Simulation summary

PbSnS2 (Pmm2) | r²SCAN | atomic volume: 26 Å3/atom
NaKNiF4 (I4mm) | PBEsol | atomic volume: 14 Å3/atom
Ba3SnTi2O9 (P4/mmm), -0.8% uniaxial strain along [001] | rigid-ion Morse (force field) | atomic volume: 13 Å3/atom
Al3NPSb (Cm), +1.5% strain applied along the [100] axis | LDA | atomic volume: 18 Å3/atom
TiMoC (I-4m2), under biaxial strain of +0.5% in the (001) plane | PET-OMat-S (machine-learned potential) | atomic volume: 13 Å3/atom
InGa6AlN8 (P-42m), under biaxial strain of -2.4% in the (001) plane | GFN1-xTB (tight binding) | atomic volume: 13 Å3/atom
VSnS4 (C2/m), +2.4% strain applied along the [001] axis | PBE+D3(BJ) | atomic volume: 20 Å3/atom
In2Ga6Te3Se5 (P3m1), at 1 GPa | PBE+D3(BJ) | atomic volume: 27 Å3/atom
ordered TiSe0.5S0.5 (P-6m2) | PET-OMat-S (machine-learned potential) | atomic volume: 16 Å3/atom
In2GaAlN4 (Pm), -1% uniaxial strain along [010] | GFN1-xTB (tight binding) | atomic volume: 15 Å3/atom
cubic perovskite BaTiO3, under biaxial strain of +3% in the (001) plane | PBE | atomic volume: 14 Å3/atom; vs expt.: unstrained BaTiO3 (Pm-3m): volume = 12.89 Å³/atom (diffraction)
InAlP2 (P-4m2) | PBE | atomic volume: 23 Å3/atom